DFT results

Q: What does PBEsol give for Ta2W (Fmmm) (-0.75% uniaxial strain along [100])?
A: The D(E) averaged from about 0.2 eV below to about 0.2 eV above EF is 0.908 states/eV per atom, the Fermi-surface average of vF is 5.688 10⁵ m/s, the strain energy Es is 0.732 meV atom⁻¹ and the uniaxial stress (tension positive) is -1.553 GPa.

Task: estimate the r2SCAN result for TaWC2 (tantalum tungsten carbide) (#12).
Answer: D(E) averaged from about 0.2 eV below to about 0.2 eV above EF 0.325 states/eV per atom

Q: What does PBEsol give for Ta3NbC4 (tantalum niobium carbide) (#47) (+0.75% uniaxial deformation along [001]) (remark: doubtful: the k-mesh, or the interpolation on it, may be too coarse)?
A: The D(E) averaged from about 0.2 eV below to about 0.2 eV above EF is 0.316 states/eV per atom.

Task: estimate the PBE result for NbMo2CrN4 (P2/m) (+3% biaxial strain in the (100) plane).
Answer: D(E) averaged from about 0.2 eV below to about 0.2 eV above EF 0.444 states/eV per atom, spin polarization ratio near the Fermi energy -2.90 %, largest atomic spin magnetic moment 1.523 Bohr magnetons, strain energy Es 29.27 meV atom⁻¹ and half-trace of the in-plane stress tensor (compression negative) 16.98 GPa

Task: estimate the r2SCAN result for W5Mo2 intermetallic (#69) (+2.4% uniaxial deformation along [010]).
Answer: D(E) averaged from about 0.2 eV below to about 0.2 eV above EF 0.469 states/eV per atom, strain energy Es 10.39 meV atom⁻¹ and uniaxial stress (tension positive) 8.804 GPa

Q: What does rSCAN give for Co3Ge2PtSi2 (#6) (remark: doubtful: the average over energy may be far from the value at the Fermi level itself, and can even change the other way)?
A: The D(E) averaged from about 0.2 eV below to about 0.2 eV above EF is 0.361 states/eV per atom.

Task: estimate the PBE result for CrMnB8 (chromium manganese boride) (#12).
Answer: D(E) averaged from about 0.2 eV below to about 0.2 eV above EF 0.160 states/eV per atom, spin polarization ratio near the Fermi energy 27.09 % and largest atomic spin magnetic moment 0.622 Bohr magnetons

Task: estimate the revPBE result for Ba2NbTiO6 (P4/mmm).
Answer: D(E) averaged from about 0.2 eV below to about 0.2 eV above EF 0.218 states/eV per atom

Q: What does optB88-vdW give for WC-type NbN (P-6m2)?
A: The D(E) averaged from about 0.2 eV below to about 0.2 eV above EF is 0.119 states/eV per atom.

Q: What does PBE give for CeZn5 (P6/mmm) (remark: doubtful)?
A: The D(E) averaged from about 0.2 eV below to about 0.2 eV above EF is 0.357 states/eV per atom and the spin polarization ratio near the Fermi energy is 8.20 %.

Q: What does PBEsol give for CaYPS (P4/mmm) (-2.4% biaxial strain in the (100) plane)?
A: The D(E) averaged from about 0.2 eV below to about 0.2 eV above EF is 0.039 states/eV per atom, the strain energy Es is 13.41 meV atom⁻¹ and the half-trace of the in-plane stress tensor (compression negative) is -4.010 GPa.

Task: estimate the PW91 result for CaIn2Si2 (calcium indium silicide) (#99) (remark: doubtful).
Answer: D(E) averaged from about 0.2 eV below to about 0.2 eV above EF 0.169 states/eV per atom

Task: estimate the LDA result for Hf3C2 (hafnium carbide) (#194).
Answer: D(E) averaged from about 0.2 eV below to about 0.2 eV above EF 0.257 states/eV per atom

Task: estimate the LAK result for CEuOSi (#156).
Answer: D(E) averaged from about 0.2 eV below to about 0.2 eV above EF 0.793 states/eV per atom, Fermi-surface average of vF 1.840 10⁵ m/s, spin polarization ratio near the Fermi energy 68.54 % and largest atomic spin magnetic moment 6.067 Bohr magnetons

Task: estimate the PBEsol result for FeCoPd2 intermetallic (#225).
Answer: D(E) averaged from about 0.2 eV below to about 0.2 eV above EF 1.570 states/eV per atom, Fermi-surface average of vF 2.157 10⁵ m/s, spin polarization ratio near the Fermi energy -87.15 % and largest atomic spin magnetic moment 3.067 Bohr magnetons

Task: estimate the LDA result for AgCo2Al6 (P4/mmm) (at 4 GPa).
Answer: D(E) averaged from about 0.2 eV below to about 0.2 eV above EF 0.569 states/eV per atom

Task: estimate the PBE result for MgSnS2 (P4/mmm).
Answer: D(E) averaged from about 0.2 eV below to about 0.2 eV above EF 0.063 states/eV per atom, arithmetic mean of the Voigt and Reuss shear moduli 34.28 GPa, VRH Young's modulus 86.37 GPa, elastic constant C11 103.7 GPa, elastic constant C12 54.55 GPa and elastic constant C13 22.90 GPa

Q: What does RPBE give for LaYTi2O6 (P4/mmm) (on the lattice of LaYAl2O6)?
A: The D(E) averaged from about 0.2 eV below to about 0.2 eV above EF is 0.354 states/eV per atom.

Q: What does PBE give for Ru3Co5 intermetallic (#25) ((010) plane strained biaxially by +1.5%)?
A: The D(E) averaged from about 0.2 eV below to about 0.2 eV above EF is 1.530 states/eV per atom.

Task: estimate the PBEsol result for Cl3PY2 (#123).
Answer: D(E) averaged from about 0.2 eV below to about 0.2 eV above EF 0.237 states/eV per atom

Task: estimate the LDA result for SrIr2 intermetallic (#227).
Answer: D(E) averaged from about 0.2 eV below to about 0.2 eV above EF 1.014 states/eV per atom

Task: estimate the PBEsol result for high-temperature cubic Ni3Sn.
Answer: D(E) averaged from about 0.2 eV below to about 0.2 eV above EF 0.679 states/eV per atom and Fermi-surface average of vF 4.815 10⁵ m/s

Q: What does PBEsol give for InMnO3 (P63/mmc) (-2.4% biaxial strain in the (0001) plane) (remark: not the ground state)?
A: The D(E) averaged from about 0.2 eV below to about 0.2 eV above EF is 0.152 states/eV per atom, the spin polarization ratio near the Fermi energy is -29.56 %, the largest atomic spin magnetic moment is 3.245 Bohr magnetons, the strain energy Es is 14.11 meV atom⁻¹ and the half-trace of the in-plane stress tensor (compression negative) is -7.985 GPa.
Experiment gives InMnO3 (P63cm) an ordered moment of 3.25 μB (for Mn, at 1.5 K, by neutron diffraction, on a powder).

Q: What does PBEsol give for CN2Nb3 (#164) ((0001) plane strained biaxially by -2.4%)?
A: The D(E) averaged from about 0.2 eV below to about 0.2 eV above EF is 0.430 states/eV per atom, the strain energy Es is 19.27 meV atom⁻¹ and the half-trace of the in-plane stress tensor (compression negative) is -12.18 GPa.